Simulation summary

HSEsol gives NaAuS3 in C2/c a mean atomic volume of 23.6 Å^3/atom.

HSE06 gives MgNiPtZn in F-43m, cubic (same cell size and shape as MgIrPtZn) (remark: doubtful: the cells may be in different spin or electronic states, so their differences needn't come from the stated change) a total magnetic moment per atom of 0.15 μ_B/atom.

SOGGA gives Ni6Ge2Si in P-6 an electronic density of states near the Fermi level (within about 0.2 eV) of 0.389 states/eV per atom.

HSE06 predicts that β-Bi<sub>2</sub>Ti<sub>4</sub>O<sub>11</sub> (uniaxial strain ε = +1% along [010]) has a calculated bandgap of 3.55 eV. As measured, unstrained Bi2Ti4O11 (monoclinic, C2/c) has an optical gap of 3.24 eV (powder, UV-Vis diffuse reflectance).

LDA predicts that Ga<sub>3</sub>AlN<sub>4</sub> in Cm, monoclinic has a calculated minimum direct energy gap of 0.977 eV. Measurements on Ga3AlN4 (alloy, P63mc) find a band gap of 3.95 eV (film, 106 nm, 300 K, spectroscopic ellipsometry).

MACE-MPA-0 (machine-learned potential) gives RhSn2 in I4/mcm (-1% biaxial strain in the (001) plane) a mean atomic volume of 19.9 Å^3/atom. Measurements on unstrained RhSn2 (I4/mcm) find a volume of 19.25 Å³/atom (diffraction).

GFN1-xTB (tight binding) predicts that ZrTi<sub>2</sub>Se<sub>6</sub> in R-3, rhombohedral (+4.5% equibiaxial strain in (0001), other strain components zero) (remark: doubtful: it relaxed to a cell whose proportions differ from the given one's by over 8%; without LO-TO splitting) has a top zone-centre optical mode of 210 cm⁻¹.

HSE06 gives MgZn2Al3 in P2/m an electronic density of states near the Fermi level (within about 0.4 eV) of 0.298 states/eV per atom.

PET-OMat-S (machine-learned potential) gives MnAu2Ga in Fm-3m an arithmetic mean of the Voigt and Reuss shear moduli of 13.61 GPa, a Hill Young's modulus E<sub>H</sub> of 39.14 GPa, an elastic stiffness constant C<sub>11</sub> of 107.8 GPa, an elastic stiffness constant C<sub>12</sub> of 104.3 GPa, an elastic stiffness constant C<sub>44</sub> of 37.35 GPa and a Poisson's ratio from the Hill-averaged bulk and shear moduli of 0.438.

PET-OMAD-S (machine-learned potential) predicts that LuZr<sub>3</sub>N<sub>4</sub> in Pm-3m, cubic has an arithmetic mean of the Voigt and Reuss shear moduli of 149.8 GPa, a Hill Young's modulus E<sub>H</sub> of 366.8 GPa, an elastic stiffness constant C<sub>11</sub> of 489.5 GPa, an elastic stiffness constant C<sub>12</sub> of 87.98 GPa, an elastic stiffness constant C<sub>44</sub> of 123.0 GPa and a Poisson's ratio from the Hill-averaged bulk and shear moduli of 0.224.

LDA+SOC gives PrIrSi in P4/nmm, tetragonal (remark: 4f moments left out) a total magnetic moment per atom of 0.00 μ_B/atom.

r2SCAN predicts that PtSi4C4Sn in P3m1 (+1.5% biaxial strain in the (11-20) plane) has an a-axis length of 3.215 Å, a unit-cell parameter c of 14.71 Å, a crystallographic density D<sub>x</sub> of 6.047 g/cm³, a mean nearest-neighbor separation of 1.950 Å, a distance from carbon to the closest atom in its first coordination shell of 1.854 Å and a longest center-to-vertex distance in the C coordination polyhedron of 1.974 Å.

r2SCAN gives MgCu2SiS4 in I-42m a crystallographic density D<sub>x</sub> of 3.437 g/cm³, a mean nearest-neighbor separation of 2.222 Å, an a-axis length of 5.392 Å, a unit-cell parameter c of 10.23 Å and a mean distance d<sub>avg</sub> of the 4 nearest atoms from the Mg site of 2.461 Å. In experiments on MgCu2SiS4 (orthorhombic, Pmn21), the density is 3.392 g/cm³ (from X-ray cell).

RPA@r2SCAN gives Ba<sub>2</sub>ScBiO<sub>6</sub> in Fm-3m, cubic an E<sub>f</sub> of -2.70 eV atom⁻¹.

PET-MAD-S 1.6 (machine-learned potential) gives YScAg3 in Cmcm an isotropic aggregate V<sub>S</sub> of 1.879 km/s and a Debye temperature derived from elastic moduli of 228.3 K.

r2SCAN predicts that RbAgTiF<sub>6</sub> in P312, trigonal (same cell size and shape as KAgTiF<sub>6</sub>) has a calculated minimum direct energy gap of 2.892 eV.

MACE-MPA-0 (machine-learned potential) gives RbSrMg<sub>4</sub> in F-43m, cubic an E<sub>f</sub> of 0.08 eV atom⁻¹.

r2SCAN predicts that Sr<sub>2</sub>NCl in P6<sub>3</sub>/mmc, hexagonal has a calculated minimum direct energy gap of 2.344 eV.

HSE06 predicts that Rb<sub>3</sub>CuI<sub>2</sub> in Immm, orthorhombic ((001) in-plane biaxial strain of +0.5%) has a calculated minimum direct energy gap of 2.730 eV, an energy relative to the unstrained structure of 0.122 meV atom⁻¹ and a mean in-plane stress (negative in compression) of 0.077 GPa.

r2SCAN gives Zr<sub>3</sub>V<sub>3</sub>N<sub>4</sub> in R32, rhombohedral (remark: doubtful) a ρ(300 K) of 144.1 uOhm cm.

PBEsol gives orthorhombic BaNi<sub>2</sub>P<sub>4</sub> a total EPC strength λ of 0.296 and an electron mean free path (EMFP) at 300 K of 9.947 nm.

PBEsol predicts that B<sub>3</sub>AlP<sub>3</sub>As in Amm2, orthorhombic (under 1.5 GPa) has a lowest optical-branch frequency at the BZ center (negative for an imaginary mode) of 45.88 cm⁻¹.

PBEsol gives B<sub>7</sub>N<sub>5</sub>P<sub>2</sub> in I-4m2, tetragonal an elastic stiffness constant C<sub>33</sub> of 600.5 GPa, an elastic stiffness constant C<sub>44</sub> of 309.7 GPa, a Poisson's ratio from the Hill-averaged bulk and shear moduli of 0.145, an empirical Vickers hardness estimate of 40.54 GPa, a speed of sound (longitudinal, polycrystalline) of 13.87 km/s and an isotropic aggregate V<sub>S</sub> of 8.937 km/s.

PET-MAD-S 1.6 (machine-learned potential) predicts that Ag<sub>2</sub>AlAsS<sub>4</sub> in P1, triclinic ((001) in-plane biaxial strain of +1.6%) has an energy relative to the unstrained structure of 1.462 meV atom⁻¹ and a mean in-plane stress (negative in compression) of 0.558 GPa.

r2SCAN gives LuZnPO in R-3m, rhombohedral (-2.4% [1-100] uniaxial strain, lateral dimensions fixed) a lowest optical-branch frequency at the BZ center (negative for an imaginary mode) of 83.16 cm⁻¹.

r2SCAN predicts that SnGeO<sub>4</sub> in I-4m2, tetragonal (under 5 GPa) has a mean atomic volume of 11.7 Å^3/atom.

PET-OMat-S (machine-learned potential) predicts that AlB3SbAs3 in Pm has an E<sub>f</sub> of 0.10 eV atom⁻¹.

PBEsol predicts that CaPt2BP in I4mm (remark: without LO-TO splitting) has a top zone-centre optical mode of 567 cm⁻¹.

MS-PBEl predicts that Ta<sub>4</sub>Co<sub>3</sub> in P6/mmm, hexagonal has an E<sub>f</sub> of -0.18 eV atom⁻¹.

HSE06 predicts that MgZn2S3 in P3m1 (+1% biaxial strain in the (0001) plane, other dimensions held) has a calculated bandgap of 3.34 eV.

r2SCAN gives W<sub>2</sub>V<sub>2</sub>Si<sub>3</sub>Ge in Pm, monoclinic (same cell size and shape as W<sub>2</sub>Ti<sub>2</sub>Si<sub>3</sub>Ge) a calculated bandgap of 0.00 eV.

HSE06 gives Pb<sub>2</sub>ScNbO<sub>6</sub> in Fm-3m, cubic (same cell size and shape as Pb<sub>2</sub>AlNbO<sub>6</sub>) a calculated minimum direct energy gap of 3.625 eV. Experimentally, unstrained Pb2ScNbO6 (alloy, Pm-3m) has a band gap of 3.2 eV (optical absorption edge).